Computed values

[rev-vdW-DF2] γ-gallium selenide, at 3 GPa: volume = 23 A^3/atom [experiment: GaSe (P63/mmc) at ambient pressure: volume = 24.13 Å³/atom (diffraction)]
[EV93] AgTe2O5 (C2/c), +0.8% biaxial strain in the (001) plane: density of states N(E) averaged over approximately EF ± 0.4 eV = 0.255 states/eV per atom
[r2SCAN] Pd4Ag5 (C2/m), +1.5% biaxial strain in the (001) plane: lattice parameter a = 9.053 Å, cell parameter along the b axis = 4.099 Å, unit-cell parameter c = 8.416 Å, ρ = 10.88 g/cm^3, mean nearest-neighbor separation = 2.797 Å, d_min(Ag–first shell) = 2.780 Å
[MS2] SrCu2GeSe4 (P3221): calculated Eg = 0.7 eV
[PBEsol+D3] MgAg2GeSe4 (Ama2) (remark: doubtful: it includes the strain energy of another functional's geometry): E − E(I-4 ordering) = 8.156 meV atom⁻¹
[r2SCAN] lead tin magnesium sulfide (Pb2Sn2MgS5) (R3m), at 4 GPa: ΔV/V = -5.649 %
[vdW-DF3-opt2] Zr2MnHg intermetallic (P4/mmm), at 7.5 GPa: volume = 18 A^3/atom
[r2SCAN-L] strontium indate (Ama2), -0.75% biaxial strain in the (001) plane: electron effective mass m* = 0.32 m₀
[GW (G₀W₀@r2SCAN)] potassium cadmium titanium oxide (K2CdTiO4) (I-4), +1.12% shear strain between [001] and [110]: calculated Eg = 4.7 eV
[r2SCAN] Ir5Ni intermetallic (P4/mmm): ρ = 20.62 g/cm^3, mean nearest-neighbor separation = 2.645 Å, lattice parameter a = 2.715 Å, unit-cell parameter c = 11.14 Å, avg. NN distance at the Ni site (12 neighbors) = 2.626 Å
[r2SCAN+D3(BJ)] C9H6FeO8 (P-1), at 0.5 GPa: volume = 11 A^3/atom [experiment: C9H6FeO8 (P-1) at ambient pressure: volume = 11.81 Å³/atom (100 K, diffraction)]
[rev-vdW-DF2] TeS2 (P-3m1): VRH shear modulus G = 21.13 GPa, Hill-averaged Young's modulus = 52.04 GPa, energy difference ΔE with respect to the P212121 phase = -119.8 meV atom⁻¹, Hill-averaged Poisson ratio = 0.232